| compound | symmetry | expt. | theory | atomic volume [Å³ per atom] |
|---|---|---|---|---|
| LaGdAgSbTe2 | No. 63 | - | r2SCAN | 30.1 |
| BaCdSbF | P4/nmm | volume 25.53 Å³/atom (200 K, diffraction) | r²SCAN+rVV10 | 25.5 |
| As2P12Se6 | No. 1 | - | r²SCAN+D4 | 25.6 |
| KSrMo2O6 | I-4m2 | - | r²SCAN+U | 12.6 |
| CaCdGe | No. 189 | - | r²SCAN+rVV10 | 22.6 |
| MnCo2Ga5 | P42/mmc | - | r2SCAN | 15.3 |
| Cs2CdGeI6 | No. 160 | - | r2SCAN | 42.9 |
| smithsonite (ZnCO3) | No. 167 | volume 9.39 Å³/atom (diffraction) | r2SCAN | 9.3 |